Simulation summary

With HSE, we obtain for the Hf-Ti-Ga compound HfTi₂Ga (Pmmm) a formation energy of -0.19 eV/atom.
With PET-OMat-S (machine-learned potential), we obtain for MgPd5Al4 (P4/mmm) a formation energy of -0.86 eV/atom.
Calculations on Na₂Ca₂SbBi (P4mm) with AK13 (remark: doubtful) yield a hole mass (harmonic mean over directions) of 1.814 m_e.
With GGA-PBEsol, we obtain for the cadmium mercury zinc sulfide CdHgZn₂S₄ (Cm) (+1.5% uniaxial strain along [010]) (remark: without LO-TO splitting) a highest zone-center phonon frequency of 315 cm-1.
With r²SCAN, we obtain for AuLiCuPSe₄ (I4̄) a formation energy of -0.35 eV/atom.
With SCAN0, we obtain for the strontium cadmium oxide SrCdO₂ (R3̄m) a theoretical band gap of 4.17 eV.
Calculations on the Ru-Pt-Ni-Al compound RuPt₂NiAl₄ (Cmmm) with GGA-PBEsol yield a volume of 13.3 Å³/atom.
Calculations on WSCl₄ (tungsten thiotetrachloride) (P1̄) (at 1 GPa) with r²SCAN+D3(BJ) yield a lattice constant a of 5.928 Å, a lattice constant b of 6.747 Å, a lattice constant c of 8.027 Å, a density of 4.095 g/cm³, a mean distance to the nearest neighbour of 2.227 Å and a shortest distance from S to its first shell of neighbours of 2.081 Å. Experiment gives WSCl4 (P-1) a = 6.092 Å (single crystal, single-crystal X-ray diffraction, on the paper's own axes). Experiment gives WSCl4 (P-1) at ambient pressure a density of 3.76 g/cm³ (single crystal, X-ray density, X-ray diffraction).
With r²SCAN, we obtain for Ti2W3C5 (Amm2) (remark: doubtful) a phonon-limited resistivity at 300 K of 121.6 μΩ cm.
With MACE-MPA-0 (machine-learned potential), we obtain for the Sr-Ag-Al-Sn compound Sr₆Ag₃Al₂Sn (C2) a transverse speed of sound in a polycrystal of 1.641 km/s and an elastic Debye temperature of 169.2 K.
With r²SCAN, we obtain for the Ti-Ag-Al compound TiAg₄Al (Cmmm) a density of 8.489 g/cm³, a mean distance to the nearest neighbour of 2.767 Å, a lattice constant a of 4.698 Å, a lattice constant b of 8.983 Å, a lattice constant c of 4.694 Å and a mean distance from the Ag site to its 14 nearest neighbours of 2.970 Å.
With r²SCAN, we obtain for the cadmium scandium germanide Cd₂ScGe (P4/mmm) (on the lattice of Mg2ScGe) (remark: doubtful) a mean Fermi velocity of 8.101 10⁵ m/s.